Computed values

According to r2SCAN, from the optical spectrum, Heusler YPd2Bi has a plasma frequency ω_p of the free electrons of 3.39 eV. At the isotropic Eliashberg theory in PBEsol level, As2 Pd1 Ra1 (Cmcm) shows a superconducting T_c within the isotropic approximation to Eliashberg theory of 0.5 K. According to strained cells' levels (r2SCAN, without spin-orbit coupling), Al1 Na1 S2 (R-3m) (temperature: 300, bands: hse06, carriers: holes, doping: 19) has a hole deformation potential of 2.5 eV. According to PBEsol, for the best-conducting or the mean polarisation, ScTiSi (P4/nmm) (wavelength: 633, thickness: 10) has a lowest plasmon resonance energy (max-conductivity or avg. polarization) of 15.76 eV. At the HSE06 level, K2 O3 Ti1 (Cmcm) shows an ε(0) of 15. At the anisotropic Eliashberg theory in PBEsol level, Heusler YPd2In shows a superconducting critical temperature T_c (anisotropic Migdal–Eliashberg) of 1.1 K. At the r²SCAN level, Ge1 Mg1 Zn1 (P4/nmm) shows a V/N of 18 Å³ per atom. According to r2SCAN, with polar phonons by Feynman's polaron, N3 Na1 Zr2 (Immm) has a phonon-renormalised electron mass (Fröhlich polaron) of 0.429 m_e. According to HSE06, Ge2 Os1 (C2/m) has a calculated energy gap of 0.2 eV. At the PBEsol level, I1 La2 Ni2 (P21/m) shows a room-temperature resistivity of 119 uOhm cm. At the r2SCAN, from the Fermi surface level, Au1 Ge1 Sc1 (P63mc) shows a directionally averaged Drude plasma energy of 1.19 eV. According to r2SCAN+rVV10, F2 N1 O3 Re2 (Pmmm) has a V/N of 14 Å³ per atom. At the r2SCAN+rVV10 level, BeThN2 (I-42d) shows a formation energy per atom of -1.2 eV atom⁻¹. According to r²SCAN, MgRuB (P6222) has a crystallographic density D_x of 5.70 g cm⁻³, an E_coh of 4.92 eV atom⁻¹ and a DOS at the Fermi level of 0.144 per eV per atom. At the r²SCAN level, O7 Rb2 Si3 (R-3m) shows a crystallographic density D_x of 4.18 g cm⁻³, a decomposition energy (negative if stable) of 95 meV atom⁻¹ and an E_coh of 5.66 eV atom⁻¹. At the PBE level, Hf1 O3 Sr1 (Cmcm) shows a calculated minimum direct band gap of 3.24 eV. Experiment gives Hf1 O3 Sr1 (Pnma) a band gap of 6.1 eV (film, spectroscopic ellipsometry).